Computed values

AuCuSn$_2$ (P3m1, No. 156) | SCAN | density of states N(E) averaged over approximately E$_F$ ± 0.4 eV 0.316 states/eV per atom
FeCoTe2 (Imm2, orthorhombic) | DFT-PBEsol | density of states N(E) averaged over approximately E$_F$ ± 0.2 eV 0.898 states/eV per atom | spin polarization near the Fermi level -8.43 % | largest atomic spin magnetic moment 1.627 Bohr magnetons
Ca3Zn6As3BiP2 (P31m), +1.6% uniaxial strain along [11-20] | DFT-PBE | lattice parameter a 7.305 Å | length of lattice vector c 7.061 Å | ρ 5.082 g/cc | mean NN distance 2.606 Å | shortest Zn–neighbor distance in the first coordination shell 2.445 Å | distance from zinc to the furthest atom in its first coordination sphere 2.960 Å
Ni3Cu2Al5 (P4/mmm), -1.5% uniaxial strain along [110] | DFT-PBEsol (remark: doubtful: the k-mesh, or the interpolation on it, may be too coarse) | density of states N(E) averaged over approximately E$_F$ ± 0.2 eV 0.266 states/eV per atom
CrBr$_2$ (P$\bar{1}$, No. 2), ε$_{biax}$ = -1% in the (001) plane | PBE+D3(BJ) (remark: doubtful) | hole effective mass m$_h$* harmonically averaged over directions 2.252 m_e
Ti4C3N (R-3m) | SCAN | density of states N(E) averaged over approximately E$_F$ ± 0.2 eV 0.195 states/eV per atom
HfTiBr$_5$Cl$_3$ (P1, No. 1), ε$_{biax}$ = +3% in the (001) plane | PBE+D3(BJ) (remark: doubtful) | hole effective mass m$_h$* harmonically averaged over directions 1.665 m_e
Ta$_2$O$_5$ (Pmmn, No. 59), +1.5% uniaxial strain parallel to [010] | DFT-PBEsol | lattice parameter a 3.813 Å | cell length b 13.21 Å | length of lattice vector c 3.865 Å | ρ 7.537 g/cc | mean NN distance 1.939 Å | shortest Ta–neighbor distance in the first coordination shell 1.914 Å [observed: unstrained Ta2O5 (β (orthorhombic)): density 8.18 g/cm³ (296 K)]
PdCo (P$\bar{3}$m1, No. 164) | DFT-PBEsol | magnetization M 1.06 μ_B/atom [observed: PdCo (Fm-3m): saturation moment per atom 1.16 μB (extrapolated to 0 K and infinite field, magnetic induction)]
ordered Pd$_2$Si$_{0.25}$Ge$_{0.75}$ (P$\bar{6}$m2, No. 187) | SevenNet-l3i5 (machine-learned potential) | E$_{form}$ -0.49 eV/atom
Li$_2$CdZnP$_2$ (R3m, No. 160), ε$_{biax}$ = -1% in the (0001) plane | DFT-PBEsol (remark: without LO-TO splitting) | highest phonon wavenumber at q = 0 (without LO–TO splitting) 393 cm⁻¹
ordered PbS$_{0.25}$Se$_{0.75}$ (P4/mmm, No. 123), -1.5% uniaxial strain parallel to [001] | DFT-r2SCAN | lowest Γ-point phonon frequency excluding acoustic modes (imaginary reported as negative) -42.66 cm⁻¹
B2 PdMg | WC (remark: doubtful) | mean Fermi speed 6.499 10⁵ m/s
cubic SrNbO$_3$ | DFT-PBE | Hill-averaged Poisson ratio 0.300 | polycrystalline longitudinal sound velocity 7.054 km s⁻¹ | polycrystalline transverse sound velocity 3.773 km s⁻¹ | Debye temperature Θ$_D$ from the average sound velocity 528.1 K
MnGeS$_2$ (C2/m, No. 12) | LDA+U | magnetization M 0.00 μ_B/atom
NiFe (Pm$\bar{3}$m, No. 221) | optB88-vdW | density of states N(E) averaged over approximately E$_F$ ± 0.2 eV 1.577 states/eV per atom | spin polarization near the Fermi level -82.17 % | largest atomic spin magnetic moment 2.734 Bohr magnetons [observed: NiFe (alloy, Fm-3m): ordered moment 2.6 μB (for Fe, neutron diffuse scattering)]
In$_2$GaAsSb$_2$ (P3m1, No. 156) | DFT-PBEsol | lowest Γ-point phonon frequency excluding acoustic modes (imaginary reported as negative) 33.27 cm⁻¹
InCuSc$_2$O$_4$ (P$\bar{6}$m2, No. 187), at the lattice parameters of InCuGa$_2$O$_4$ | DFT-r2SCAN | bulk modulus 232 GPa
Fe$_4$Co$_3$Pd (P4/mmm, No. 123) | DFT-PBEsol | ρ 9.021 g/cc | mean NN distance 2.451 Å | lattice parameter a 2.748 Å | length of lattice vector c 12.35 Å | average Pd-site bond length (8 nearest neighbors) 2.652 Å
Na$_3$AgS$_2$ (Ibam, No. 72), ε$_{biax}$ = -0.5% in the (001) plane | HSE06@PBE | theoretical direct gap E$_g$,dir 3.706 eV
ordered Sn$_{0.25}$Ge$_{0.125}$Si$_{0.625}$ (P$\bar{4}$2m, No. 111) | DFT (LDA) (remark: without LO-TO splitting) | highest phonon wavenumber at q = 0 (without LO–TO splitting) 445 cm⁻¹
GeTiO$_3$ (Amm2, No. 38) | DFT (LDA) (remark: doubtful) | electron effective mass 1.31 m_e
SrNb2C2 (P2/m), +1% biaxial strain in the (010) plane | DFT (LDA) | density of states N(E) averaged over approximately E$_F$ ± 0.2 eV 0.592 states/eV per atom
AgCu$_2$Sn (P$\bar{6}$m2, No. 187), ε$_{biax}$ = +1.6% in the (0001) plane | PET-OMAD-S (machine-learned potential) | strain energy 3.123 meV per atom | average in-plane stress (tensile positive) 1.552 GPa
Na$_3$Ag$_2$ (P4/mmm, No. 123), +3% shear, axes [100] and [001] | DFT-PBEsol | density of states N(E) averaged over approximately E$_F$ ± 0.2 eV 0.283 states/eV per atom | strain energy 0.787 meV per atom | stress in shear 0.344 GPa
MgZn5Se3Te3 (P3m1), +1.12% shear strain between [11-20] and [0001] | vdW-DF-cx | strain energy 0.147 meV per atom | stress in shear 0.152 GPa
4H-SiC, ε$_{biax}$ = +0.8% in the (11$\bar{2}$0) plane | DFT-HSE06 | theoretical band-gap energy 3.08 eV [observed: unstrained SiC (4H, P63mc): band gap 3.26 eV (300 K)]
Li$_2$AgBi (F$\bar{4}$3m, No. 216) | AM05 | mean atomic volume 19.5 Å^3/atom [observed: volume 19.10 Å³/atom (diffraction)]
ordered Sn$_{0.4}$Si$_{0.6}$ (Cm, No. 8), ε$_{biax}$ = -2% in the (001) plane | DFT-r2SCAN (remark: doubtful) | density of states N(E) averaged over approximately E$_F$ ± 0.2 eV 0.062 states/eV per atom
GeAs$_2$Te$_4$ (I$\bar{4}$m2, No. 119), under 2 GPa | MACE-MPA-0 (machine-learned potential) | mean atomic volume 27.2 Å^3/atom
TiS2 (P-3m1), +0.5% biaxial strain in the (0001) plane | DFT-r2SCAN (remark: doubtful) | density of states N(E) averaged over approximately E$_F$ ± 0.2 eV 0.081 states/eV per atom
ordered Si$_{0.5}$Ge$_{0.5}$ (P3m1, No. 156), +2.25% shear, axes [1$\bar{1}$00] and [0001] | HSE06@PBE (remark: doubtful: the k-points may have missed a band edge, or a crossing of bands) | theoretical band-gap energy 0.81 eV [observed: Si0.5Ge0.5 (alloy, amorphous): optical gap 1.45 eV (film, hydrogenated a-Si,Ge:H, about 50 at.% Ge, glow discharge, Tauc plot)]